[PBEsol+DMFT] Ni3In (space group P6_3/mmc, hexagonal), -2.4% uniaxial strain along [0001], other dimensions held: largest lasting moment of a d shell in the paramagnet = 0.166 μB, largest instantaneous moment of a d shell = 0.999 μB, mass enhancement of the quasiparticles = 1.806
[WC] 2H-LiTaS2 (space group P6_3/mmc, hexagonal): volume = 15 Å³ per atom
[HSE06] CaSiBr6 (space group R-3): volume = 29 Å³ per atom
[PBEsol] Ta3V3N10 (space group Amm2, orthorhombic): theoretical band gap = 0.4 eV
[B1WC] CdSiO3 (space group R-3): theoretical smallest direct gap = 4.047 eV [experimental value: CdSiO3 (P21/c): band gap 5.1 eV (powder, 10 K, synchrotron UV-VUV luminescence excitation edge)]
[PET-OMAD-S (machine-learned potential)] AgCd2AlSe4 (space group Cm, monoclinic): bulk modulus = 51 GPa
[SevenNet-0 (machine-learned potential)] W2GaC (space group R-3m, rhombohedral) (remark: doubtful: it relaxed to a cell whose proportions differ from the given one's by over 8%): elastic constant C44 = 51.31 GPa, Poisson's ratio (Hill average) = 0.382, longitudinal speed of sound in a polycrystal = 4.841 km/s, transverse speed of sound in a polycrystal = 2.117 km/s, elastic Debye temperature = 299.8 K
[MACE-MPA-0 (machine-learned potential)] ZrWCoSi2 (space group I-4m2, tetragonal): bulk modulus = 165 GPa
[LDA] CoNi2CuSn4 (space group P3m1), +3.38% shear strain between [0001] and [11-20]: theoretical band gap = 0.0 eV
[HSE06] Sr5PbSe6 (space group P-31m, trigonal): mean electron mass = 1.18 electron masses
[PET-OMat-S (machine-learned potential)] Ta6PdGa (space group Pm-3, cubic): lowest optical phonon at the zone centre (negative if imaginary) = 71.19 cm⁻¹
[PBEsol] Cs2LiRhF6 (space group P-3m1, trigonal): shear modulus (Hill average) = 10.07 GPa, Young's modulus (Hill average) = 26.89 GPa, elastic constant C11 = 50.18 GPa, elastic constant C12 = 20.87 GPa, elastic constant C13 = 9.74 GPa